Calculated properties

PET-OMat-S (machine-learned potential) gives tetragonal Co5 Cu1 Ga4 (space group P4/mmm, tetragonal) a formation energy of -0.16 eV per atom.

HSE06 hybrid DFT predicts that monoclinic Ca1 O5 Sn2 (space group C2/c, monoclinic) has a formation energy of -2.00 eV per atom.

r2SCAN meta-GGA gives rhombohedral ordered Mg0.875Cd0.125O (space group R-3m, rhombohedral) a formation energy of -2.79 eV per atom.

HSE06 hybrid DFT predicts that tetragonal Ag1 Au1 Zn2 (space group P4/mmm, tetragonal) (remark: doubtful: it includes the strain energy of another functional's geometry) has a formation energy of -0.15 eV per atom.

HSE06 hybrid DFT predicts that CaVAsO6 (space group P312) has a formation energy of -2.21 eV per atom.

r2SCAN meta-GGA predicts that D1a WNi4 has a formation energy of -0.06 eV per atom.

PET-OMat-S (machine-learned potential) gives hexagonal Au2 Bi2 In1 (space group P6_3/mmc, hexagonal) a formation energy of -0.06 eV per atom.

LAK gives SrPbMgH6 (space group P3m1) a formation energy of -0.17 eV per atom.

HSE06 hybrid DFT predicts that tetragonal Lu1 Sc1 Si1 (space group I4/mmm, tetragonal) (remark: doubtful: it includes the strain energy of another functional's geometry) has a formation energy of -0.69 eV per atom.

LAK predicts that cubic perovskite LaFeO3 has a formation energy of -2.80 eV per atom. Measurements on LaFeO3 (Pnma) find a formation enthalpy of -1351 kJ/mol (compiled experimental thermochemistry).

SOGGA predicts that orthorhombic Mn3 Ni1 Pt4 (space group Cmmm, orthorhombic) (remark: doubtful: it includes the strain energy of another functional's geometry) has a formation energy of -0.33 eV per atom.

RPA@PBEsol gives tetragonal B4 Cr1 Fe1 Nb4 (space group P4/m, tetragonal) (remark: doubtful: it includes the strain energy of another functional's geometry) a formation energy of -0.68 eV per atom.